DFT results

* Co₄Ru₅ (space group I4/mmm, no. 139), under uniaxial strain of +2% in the [110] direction: PET-MAD-S 1.6 (machine-learned potential) volume 12 A^3/atom
* BaFePtO₆ (space group P3̄1c, no. 163), spin polarization neglected: WC (remark: doubtful: it includes the strain energy of another functional's geometry) energy relative to the ferromagnetically initialized state 422.3 meV per Fe atom
* Ti₅Ta₄Co (space group P4/mmm, no. 123): PBEsol+DMFT theoretical energy gap 0.0 eV
* Ti₈NiZn₃ (space group P4/mmm, no. 123): DFT-PBEsol volume 15 A^3/atom
* ordered WMo₂Al₀.₅Ga₀.₅ (space group P1̄, no. 2), ordered, space group P1̄: r²SCAN+SOC (remark: doubtful: it includes the strain energy of another functional's geometry) ΔE relative to the Pmmm configuration -0.697 meV atom⁻¹
* TiAl3-type InPd3 (space group I4/mmm): PET-OMat-S (machine-learned potential) volume 16 A^3/atom
* Pt3TeSSe4 (space group P3m1): vdW-DF-C09 mean density of states in a window of roughly ±0.2 eV centred on E_F 0.263 states/eV per atom
* FeSiAl (space group I4mm, no. 107): DFT-r2SCAN magnetic moment 0.3 Bohr magnetons per atom
* Ag3P11 (space group Cm), -4.5% biaxial strain in the (001) plane: mTASK theoretical energy gap 1.1 eV
* RbInHf₂O₆ (space group P4/mmm, no. 123): DFT-r2SCAN ΔH_f -2.8 eV atom⁻¹
* Mg₂ZrPbO₆ (space group R3, no. 146): DFT-HSE06 lattice constant a 5.323 Å, lattice parameter c 14.29 Å, crystal density 6.292 g/cm3, mean nearest-neighbor separation 2.049 Å, smallest first-neighbour distance of magnesium 2.044 Å, longest Mg bond length in the first coordination shell 2.193 Å
* MnCo₄In₅ (space group P4/mmm, no. 123): DFT-PBEsol volume 15 A^3/atom
* ReNiSn (space group P4̄3m, no. 215): DFT-r2SCAN lattice constant a 5.862 Å, crystal density 11.99 g/cm3, mean nearest-neighbor separation 2.523 Å, smallest first-neighbour distance of nickel 2.491 Å, longest Ni bond length in the first coordination shell 2.586 Å
* BeGa₂Te₄ (space group I4̄, no. 82), biaxial ε_∥ = -1%, (001) plane: DFT-PBEsol electron effective mass m* 0.30 m0
* La₂Pt₃Zn₃ (space group Amm2, no. 38): MACE-MPA-0 (machine-learned potential) bulk elastic modulus 76 GPa
* C₁₀H₁₀CuN₂S₈ (space group P1̄, no. 2): rVV10 ΔH_f 0.0 eV atom⁻¹
* ErAgTe₂ (space group P4̄2₁m, no. 113), at 1 gigapascals: DFT-HSE06 (remark: doubtful) theoretical energy gap 1.5 eV
* WSnS₄ (space group Cm, no. 8): rVV10 mean density of states in a window of roughly ±0.2 eV centred on E_F 0.342 states/eV per atom
* VNO₂F₆ (space group C2/m, no. 12): BEEF-vdW volume 14 A^3/atom
* La₃Cu₂Ge₄ (space group C2/m, no. 12): DFT-PBEsol ΔH_f -0.8 eV atom⁻¹
* delta-K₃AlF₆, initial space group: Fm-3m: MS2 (remark: doubtful: it includes the strain energy of another functional's geometry) ΔH_f -3.1 eV atom⁻¹ [measured: K3AlF6 (I41/a): formation enthalpy = -3358.1 kJ/mol]
* Re3Se2Te4 (space group P-6m2): DFT-r2SCAN magnetic moment 0.3 Bohr magnetons per atom
* Cu3Au-type VPt₃: r²SCAN+rVV10 volume 15 A^3/atom [measured: volume = 14.59 Å³/atom (diffraction)]
* ordered Al₀.₅Ga₀.₅Te (space group P4/nmm, no. 129), biaxial ε_∥ = -0.5%, (001) plane: DFT-HSE06 theoretical energy gap 0.0 eV
* C19H14F6N2 (space group P-1), at 0.5 GPa: optB88-vdW (remark: doubtful) hole conductivity effective mass (directional harmonic mean) 4.860 m0
* SnIrSSe₃ (space group Pm, no. 6): r²SCAN+rVV10 volume 22 A^3/atom
* ordered Cd₀.₇₅Zn₀.₂₅S₀.₇₅Se₀.₂₅ (space group Amm2, no. 38): DFT-r2SCAN electron effective mass m* 0.14 m0
* HfCu₅Au₄ (space group C2/m, no. 12): DFT-r2SCAN volume 15 A^3/atom
* BaSrSnS₄ (space group I4mm, no. 107): TASK theoretical energy gap 1.0 eV
* CuPTe3 (space group Cmc21), on the lattice of CuAsTe3: optB86b-vdW mean density of states in a window of roughly ±0.2 eV centred on E_F 0.119 states/eV per atom
* LiVPtZn (space group F4̄3m, no. 216): DFT (LDA) Voigt–Reuss–Hill shear modulus 74.77 GPa, isotropic Young's modulus in the Voigt–Reuss–Hill (VRH) scheme 195.5 GPa, single-crystal elastic constant C11 214.5 GPa, single-crystal elastic constant C12 147.0 GPa, single-crystal elastic constant C44 126.3 GPa, Poisson's ratio (Voigt–Reuss–Hill average) 0.308
* C₁₈H₁₂P₄ (space group P1̄, no. 2), at 2 gigapascals: HLE17 electron effective mass m* 0.85 m0